Computed values

| Compound | Symmetry | System | observed | Theory | Remark | Result |
|---|---|---|---|---|---|---|
| CsTlCu2Br3Cl | P1 | -2.4% biaxial strain in the (001) plane | - | DFT (PBEsol) | - | lowest optical phonon frequency at Γ (imaginary shown as negative) 16.66 cm^-1; orientationally averaged electronic relative permittivity ε_r,∞ 3.893; orientationally averaged refractive index in the long-wavelength limit 1.973 |
| Cu4As | I4/m | +2.4% uniaxial strain along [110] | - | DFT (PBEsol) | - | cell volume per atom 12.4 Å^3/atom |
| Lu2BrClI4 | Pm | - | - | r2SCAN+D3(BJ) | doubtful | hole eff. mass (directional harmonic avg.) 0.610 m_e |
| monoclinic Cu₂B₂SSe₃ | C2, monoclinic | - | - | PET-MAD-S 1.6 (machine-learned potential) | - | Hill shear modulus 50.15 GPa; Young's modulus (Voigt–Reuss–Hill average) 128.0 GPa; Poisson's ratio (Voigt–Reuss–Hill average) 0.276; longitudinal sound speed in the polycrystalline material 5.495 km s⁻¹; transverse sound velocity v_t of the polycrystalline aggregate 3.057 km s⁻¹; Debye temperature from elastic constants 400.9 K |
| B3 TiN | - | - | TiN (Fm-3m): volume = 9.49 Å³/atom (diffraction) | GFN1-xTB (tight binding) | - | cell volume per atom 10.4 Å^3/atom |
| 4Ha-TaSe₂ | - | (0001) biaxial strain, ε_∥ = -3%, ε_⊥ = 0 | - | r2SCAN+D3(BJ) | - | average nearest-neighbor distance 2.567 angstrom; shortest Se nearest-neighbour distance 2.565 angstrom; largest Se–ligand distance in the first coordination shell 2.570 angstrom |
| cubic NbCo₄Ga | F4̄3m, cubic | - | - | PBEsol+SOC | - | calculated E_g 0.00 eV |
| tetragonal Zn₄RhCu | I4/mmm, tetragonal | - | - | DFT (PBEsol) | - | cell volume per atom 15.9 Å^3/atom |
| L11 PdAg | R3̄m, rhombohedral | - | - | r2SCAN+D3(BJ)-ATM | - | resistivity–mean free path product in the basal plane 8.169 10⁻¹⁶ Ω m²; c-axis resistivity scaling figure of merit (ρ_0λ) 13.44 10⁻¹⁶ Ω m² |
| cubic TaCu₂In | Fm3̄m, cubic | (110) biaxial strain, ε_∥ = +3%, ε_⊥ = 0 | - | DFT-LDA | - | calculated E_g 0.00 eV |
| hexagonal FeIn | P6/mmm, hexagonal | - | - | HSE06 hybrid DFT | - | mean density of states in a window of roughly ±0.2 eV centred on E_F 0.321 states/eV per atom; spin polarisation in the vicinity of the Fermi level -33.55 %; maximum spin magnetic moment on a single atom 2.919 μ_B |
| hexagonal Sc₃Rh₃Ge₂Si | P6̄2m, hexagonal | - | - | r2SCAN meta-GGA | - | cell volume per atom 16.1 Å^3/atom |